Calculated properties

triclinic nickel metavanadate by r2SCAN+U+rVV10 => calculated direct gap Eg^dir 2.19 eV
Rb₂NaScF₆ [Fm-3m] by HSE06 => calculated direct gap Eg^dir 9.39 eV
SrZnSnSe₄ [Ama2] by HSE06 => calculated direct gap Eg^dir 2.70 eV
ordered GeSe₀.₅S₀.₅ [R3m] by HSE06 => calculated direct gap Eg^dir 0.67 eV, calculated band gap including spin-orbit coupling 0.67 eV; vs expt.: GeSe0.5S0.5 (alloy, Pnma): smallest direct gap = 1.38 eV (polarised absorption and photoreflectance), band gap = 1.28 eV (optical absorption)
LiCdSb [F-43m] by HSE06 => calculated direct gap Eg^dir 0.98 eV
Ag₂MgSiTe₄ [I-42m] by HSE06 => calculated direct gap Eg^dir 1.43 eV, calculated band gap including spin-orbit coupling 1.20 eV
MgIn2N2 [R-3m] by HSE06 => calculated direct gap Eg^dir 1.12 eV
ordered Cs₀.₆Li₀.₄Cl [Imm2] by HSE06 => calculated direct gap Eg^dir 6.73 eV
ordered Sb₂Te₁.₅Se₁.₅ [Cm] by HSE06 => calculated direct gap Eg^dir 0.17 eV, calculated band gap including spin-orbit coupling 0.17 eV; vs expt.: Sb2Te1.5Se1.5 (alloy): optical gap = 0.09 eV (optical properties)
Ca₆Mg₇H₂₆ [C2/m] by HSE06 => calculated direct gap Eg^dir 3.97 eV
La₅Mo₄O₁₆ [P1] by r2SCAN+U => calculated direct gap Eg^dir 1.62 eV
BaAl₄S₇ [Pmn2₁] by HSE06 => calculated direct gap Eg^dir 4.38 eV, calculated density 2.81 g cm⁻³, ΔE vs. competing phases 11 meV atom⁻¹
La5V2O12 [C2/m] by HSE06 => calculated direct gap Eg^dir 1.72 eV, calculated density 5.87 g cm⁻³, ΔE vs. competing phases 66 meV atom⁻¹
ZrVI₆ [P-31m] by HSE06 => calculated direct gap Eg^dir 2.18 eV, calculated band gap including spin-orbit coupling 2.12 eV
ordered In₀.₇₅Al₀.₂₅N [Cm] by HSE06 => calculated direct gap Eg^dir 1.47 eV, calculated density 6.31 g cm⁻³, ΔE vs. competing phases 126 meV atom⁻¹
AgGaSeS [Cc] by HSE06 => calculated direct gap Eg^dir 1.80 eV, calculated band gap including spin-orbit coupling 1.78 eV; vs expt.: AgGaSeS (alloy, I-42d): band gap = 2.33 eV (nanostructure, UV-vis absorption edge extrapolation)
Ca₂(O₂)F₂ [P-3m1] by HSE06 => calculated direct gap Eg^dir 5.56 eV
PtSnTe [P2₁3] by HSE06 => calculated direct gap Eg^dir 0.55 eV, calculated density 10.64 g cm⁻³, ΔE vs. competing phases 14 meV atom⁻¹
Ag₂GeS₃ [Cmc2₁] by HSE06 => calculated direct gap Eg^dir 1.83 eV; vs expt.: smallest direct gap = 2.13 eV (powder, UV-vis diffuse reflectance)
KAlH4 [Pnma] by HSE06 => calculated direct gap Eg^dir 6.22 eV
PbSiO4 [I-4] by HSE06 => calculated direct gap Eg^dir 3.99 eV
Li3TaO4 [P2/c] by HSE06 => calculated direct gap Eg^dir 6.39 eV, calculated density 5.92 g cm⁻³, ΔE vs. competing phases -20 meV atom⁻¹; vs expt.: Li3TaO4 (alloy, Fm-3m): smallest direct gap = 4.95 eV (diffuse reflectance)
hexavanadium tridecaoxide [P-1] by HSE06 => calculated direct gap Eg^dir 2.33 eV, calculated density 3.92 g cm⁻³, ΔE vs. competing phases 13 meV atom⁻¹; vs expt.: V6O13 (C2/m): density = 3.91 g/cm³
ordered In₀.₂Al₀.₈Sb [Imm2] by HSE06 => calculated direct gap Eg^dir 1.68 eV